orthorhombic TaNbS5 (Imma), 2 GPa / r2SCAN / theoretical electronic band gap 0.0 eV
tetragonal TaNbC2 (P4/mmm) / PBE / DOS near E_F (about ±0.2 eV) 0.328 states/eV per atom / mean Fermi velocity ⟨v_F⟩ 8.761 10⁵ m/s
carbon, 2D slab, biaxial strain ε_∥ = +1.2% / AIREBO (force field) / lowest optical phonon frequency at Γ (imaginary shown as negative) 513.5 cm^-1
Heusler AuCuZn2 (Fm-3m) / SCAN / DOS near E_F (about ±0.2 eV) 0.234 states/eV per atom / mean Fermi velocity ⟨v_F⟩ 14.01 10⁵ m/s
monoclinic Fe6ZnSi (P2/m) / PBE / theoretical electronic band gap 0.0 eV
hexagonal SiSn (P6_3/mmc) / PBE (remark: doubtful) / DOS near E_F (about ±0.2 eV) 0.528 states/eV per atom
monoclinic Bi3SbTe6 (Cm), +2% equibiaxial strain in (100) / PBE+D3(BJ) / strain-induced change in total energy 5.129 meV per atom / mean in-plane stress σ_∥ (positive = tensile) 1.219 GPa
hexagonal MoVP2Br2 (P-6m2) / LDA / DOS near E_F (about ±0.2 eV) 1.296 states/eV per atom
Sn3Si7 (R3m), -2.4% biaxial strain in the (0001) plane / HSEsol / theoretical electronic band gap 0.4 eV
tetragonal Sr2MnGe2O8 (P4bm) / PBE+U / lattice parameter a 8.611 angstrom / lattice parameter c 5.284 angstrom
rhombohedral Au4InBi (R3) / PET-OMat-S (machine-learned potential) / cell volume per atom 21 Å3/atom
tetragonal Ba3TiO5 (I4/mcm) / HSEsol / theoretical E_g^dir 4.079 eV
tetragonal Pt2CuAl (P4/mmm), uniaxial [001] strain of +3.6% / PBEsol / DOS near E_F (about ±0.2 eV) 0.220 states/eV per atom / strain-induced change in total energy 7.809 meV per atom / tension-positive uniaxial stress 5.387 GPa
stannite Cu2MnSnS4 (I-42m) / PBEsol / cell volume per atom 20 Å3/atom
MgHg3Ge2Se8 (C2) / PBE / theoretical E_g^dir 0.520 eV
orthorhombic Lu2PtCoC2 (Pmmm) / PBE / DOS near E_F (about ±0.2 eV) 0.493 states/eV per atom
Sr2ZrSnO6 (P4/mmm) / RPBE (remark: doubtful: it includes the strain energy of another functional's geometry) / formation energy from the elements -2.6 eV atom⁻¹
4H-SiC (P63mc), -1.6% biaxial strain in the (0001) plane / r2SCAN / theoretical electronic band gap 2.5 eV; vs lab value: unstrained SiC (4H, P63mc): band gap 3.2 eV (298 K)
zinc-blende InP (F-43m), -4.5% biaxial strain in the (001) plane / PBE / cell volume per atom 25 Å3/atom; vs lab value: unstrained InP (F-43m): volume 25.27 Å³/atom (diffraction)
tetragonal Ge2SiC (P-4m2), -1% equibiaxial strain in (100) / PBEsol+D3(BJ) / DOS near E_F (about ±0.2 eV) 0.057 states/eV per atom
orthorhombic Ca2ZrTiO6 (Amm2) / mBJ / theoretical electronic band gap 3.8 eV
monoclinic HZO (Pc), -1.6% equibiaxial strain in (001) / PET-OMAD-S (machine-learned potential) / lowest optical phonon frequency at Γ (imaginary shown as negative) 125.1 cm^-1
orthorhombic Co2Pd (Cmcm), ferromagnetic configuration / r2SCAN+rVV10 (remark: doubtful: it includes the strain energy of another functional's geometry) / formation energy from the elements 0.1 eV atom⁻¹
MnB2 (P6/mmm), at 15 GPa / PBEsol / DOS near E_F (about ±0.4 eV) 0.281 states/eV per atom / largest atomic spin magnetic moment 2.006 μ_B; vs lab value: MnB2 (P6/mmm) at ambient pressure: ordered moment 2.6 μB (powder, for Mn, neutron diffraction)
RuGa3 (P42/mnm) / r2SCANh / theoretical electronic band gap 1.1 eV
hexagonal ScTlS2 (P6_3/mmc), +2.4% equibiaxial strain in (10-10) / TPSS / orientationally averaged effective hole mass (harmonic average) 0.358 m_e / strain-induced change in total energy 8.149 meV per atom / mean in-plane stress σ_∥ (positive = tensile) 2.454 GPa
cubic mercury telluride (F-43m) / PET-MAD-S 1.6 (machine-learned potential) / cell volume per atom 36 Å3/atom; vs lab value: volume 33.70 Å³/atom (diffraction)
rhombohedral Sb (R-3m), +2% biaxial strain in the (0001) plane / PBE+SOC (remark: doubtful) / DOS near E_F (about ±0.2 eV) 0.095 states/eV per atom
alpha-CsCl (Pm-3m), +1.5% biaxial strain in the (001) plane, other dimensions held / LDA / relative permittivity ε_r (electronic contribution, averaged over directions) 3.106; vs lab value: unstrained CsCl (Pm-3m): electronic permittivity 2.69
MgPbGe2N4 (Cm) / LDA / theoretical electronic band gap 1.2 eV
hexagonal LaRu3Si2 (P6/mmm), +4.5% equibiaxial strain in (0001) / PBEsol / lattice parameter a 5.862 angstrom / calculated density 8.379 g/cm^3; vs lab value: unstrained LaRu3Si2 (P6/mmm): a = 5.676, c = 3.558 Å (powder XRD at room temperature)
rhombohedral MgCdSiGeO6 (R3), +2.25% equibiaxial strain in (0001) / PBE / lattice strain perpendicular to the (0001) planes -1.288 %